Simulation summary

Na3SbTe3 in R3m by MACE-MPA-0 (machine-learned potential) (remark: doubtful: it relaxed to a cell whose proportions differ from the given one's by over 8%; without LO-TO splitting) => highest-frequency Γ mode without LO–TO splitting 170 cm⁻¹
InGa$_2$SbAs$_4$ in Pmm2 by r2SCAN => lowest optical phonon frequency at Γ (imaginary shown as negative) -34.51 cm⁻¹
Pb3ZnSe4 in P4/mmm by PET-OMat-S (machine-learned potential) => lowest optical phonon frequency at Γ (imaginary shown as negative) -115.8 cm⁻¹
rock-salt TiN in Fm-3m, -1.2% biaxial strain in the (111) plane by r2SCAN => V/N 9 Å³/atom [observed: unstrained TiN (Fm-3m): volume 9.51 Å³/atom (diffraction)]
Rh$_2$ZnMg in P4/mmm by WC => near-Fermi-level density of states (DOS, window half-width ≈ 0.2 eV) 0.760 states/eV per atom, mean carrier speed at the Fermi energy 4.417 10⁵ m/s
Al$_2$SiS in I$\bar{4}$2d, -2% strain applied along the [100] axis by PBE0 => calculated E$_{gap}$ 2.3 eV
BeZnTe$_2$ in Pmc2$_1$ by r2SCAN => static dielectric constant κ 9
CaFe$_2$Si$_2$ in I4/mmm, +2% [100] uniaxial strain, lateral dimensions fixed by r2SCAN => net magnetization 0.8 μB/atom